Calculated properties

tetragonal Ni7Ge2Si(1 0 0) surface (space group I4/mmm), 3.6 Å film by DFT-HSE06 => theoretical VBM–CBM gap 0.0 eV
Ta3Ge2 (space group P4/mbm), (100) surface, 3.4 Å film by DFT-HSE06 => theoretical VBM–CBM gap 0.0 eV
ScPd2Zn3 (space group P6/mmm), Pt substituting for Pd, 16.7% Pt by DFT-r2SCAN => DOS within ~0.4 eV of EF 0.523 states/eV per atom
monoclinic K2PbSeTe(0 1 0) surface (space group P21/m), 6.8 Å film by PBEsol+D3 => electron affinity χ 2.1 eV
stibioclaudetite (SbAsO3), Zn_Sb, 1 in 8 by rVV10 => total magnetic moment per cell 1 μ_B, largest single-site spin moment (m_max) 0.136 μ_B
tetragonal Ti4CuZn (space group P4/mmm) by DFT-HSE06 => theoretical VBM–CBM gap 0.0 eV
perovskite KTaO3 by DFT-HSE06 => theoretical width of the largest electronic gap close to EF 3.565 eV, theoretical occupied-unoccupied gap 3.565 eV [measured: band gap 3.6 eV (powder, diffuse reflectance absorption spectroscopy)]
orthorhombic Ta3Ti2WRu6 (space group Imm2) by DFT-HSE06 => mean atomic volume 15 A^3/atom
fluorite-type PtIn2, Na_In, 1 in 16 by DFT-PBEsol (remark: doubtful) => substitutional energy 0.6 eV
monoclinic HgZn2Cd2STe4 (space group C2) by DFT-PBEsol => mean atomic volume 29 A^3/atom
monoclinic Sn4AsSeS2 (space group P2/m), Br_S (site 1 of 2), 1 in 8 by DFT-PBEsol => DOS within ~0.4 eV of EF 0.337 states/eV per atom
monoclinic Ba3Sc2Bi4 (space group C2/m) by PET-OMat-S (machine-learned potential) (remark: without LO-TO splitting) => highest optical phonon frequency at Γ 228 1/cm